- Cr3B4 (100) surface (space group Immm), t_film = 5.8 Å: LDA (remark: doubtful) work function 4.65 eV [experiment: Cr3B4 (Immm): work function = 3.1 eV (thermionic emission)]
- Cr3GeN (100) surface (space group P-421m), t_film = 7.9 Å: LDA (remark: doubtful) work function 3.59 eV
- AlMn2Sb (001) surface (space group P21), t_film = 14.8 Å: PBE work function 4.14 eV
- BiPb (001) surface (space group Fm-3m), t_film = 6.4 Å: RPBE work function 3.96 eV
- ZrTiN2 (space group R-3m), (11-20) surface, 6.3 Å film: optB88-vdW work function 2.81 eV
- MnP-type IrSi (100) surface, t_film = 11.1 Å: PBE work function 4.97 eV [experiment: IrSi (Pnma): work function = 5.08 eV (photoemission in UHV)]
- YP (001) surface (space group Fm-3m), t_film = 22.4 Å: PBE work function 4.16 eV
- MgSiN2 (10-10) surface (space group R-3m), t_film = 6.5 Å: PBEsol work function 4.69 eV
- TaSe2, two-dimensional structure: PBEsol work function 5.44 eV
- TiAu2MgGe2 (11-20) surface (space group R3m), t_film = 8.6 Å: PBE work function 4.22 eV
- PtTiSi (010) surface (space group Pnma), t_film = 9.5 Å: HSEsol work function 4.83 eV
- ReVSi4 (100) surface (space group C2/m), t_film = 19.1 Å: revPBE work function 4.40 eV